Calculated properties

(0 0 1)-oriented NaBiSe2 surface in Fd-3m, t_film = 12.1 Å by HSE06@PBE => ionization potential 5.32 eV
Hf2TiS6 in C2/m, sheet, 1 layer thick by MACE-MPA-0 (machine-learned potential) (remark: doubtful: it includes the strain energy of another functional's geometry) => formation energy -1.48 eV per atom
ordered SnS1.5Se0.5 in Imm2, V_Se^{×}, calculated in a cell of 24 atoms by DFT (PBEsol) => calculated widest gap near the Fermi level 0.312 eV, calculated gap between filled and empty levels 0.312 eV
Hf4CN3 in Pm-3m, V_Hf^{×} (next to 6 N), 32-atom cell, μ_i = μ_i(pure element) by DFT (PBEsol) (remark: doubtful) => formation energy 3.07 eV
PbSnSSe in R3m by DFT (PBE) => formation energy -0.48 eV per atom
NbW2MoSi8 in Cmmm by DFT (PBEsol) (remark: doubtful: the average over energy may be far from the value at the Fermi level itself, and can even change the other way) => density of states within about 0.4 eV of the Fermi level 0.235 states/eV per atom
ordered SnS1.25Se0.75 in R3m, Ga_Sn (next to 4 S and 2 Se), 25% Ga doping by DFT (PBEsol) => calculated gap between filled and empty levels 0.000 eV
Ga6P3SbAs2 in Pm by r2SCAN meta-GGA => mean distance from As to its 4 nearest neighbours 2.460 Å, mean distance from Sb to its 4 nearest neighbours 2.571 Å
SrSi6N8 in Imm2, O_N (site 3 of 3), 1 of 16 replaced by DFT (PBEsol) => net spin moment of the cell 0.999 μB, largest spin moment on one atom 0.101 μB
ZrWAlC in P-6m2, neutral N interstitial, 32-atom cell by DFT (PBEsol) => largest shift of a host atom 0.090 Å
NbO in Pm-3m, V_O^{×}, calculated in a cell of 24 atoms by DFT (PBE) => density of states within about 0.4 eV of the Fermi level 0.405 states/eV per atom
Cd2Hg2Zn4P4BrCl3 in Fmm2 by DFT-LDA => calculated band gap 1.18 eV
Mn4Co2CuAuAl8 in Fmmm by DFT (PBEsol) => mean distance from Cu to its 12 nearest neighbours 2.651 Å
(0 1 0)-oriented InSe surface in Pnnm, t_film = 22.1 Å by PBE+D3(BJ) => work function 4.16 eV [expt.: InSe (R3m): work function = 4.5 eV ((001) face, XPS secondary-electron cutoff)]
RuCoSi in P-62m, Ni_Si (next to 3 Co, 6 Ru and 2 Si), 1 of 9 replaced by DFT (PBEsol) => density of states within about 0.4 eV of the Fermi level 1.125 states/eV per atom, spin polarisation near the Fermi level -25.22 %, net spin moment of the cell 13.54 μB, largest spin moment on one atom 1.328 μB
Lu2Pd2In in P4/mbm, (100) surface, 11.3 Å film by SCAN (remark: doubtful) => density of states within about 0.2 eV of the Fermi level 0.504 states/eV per atom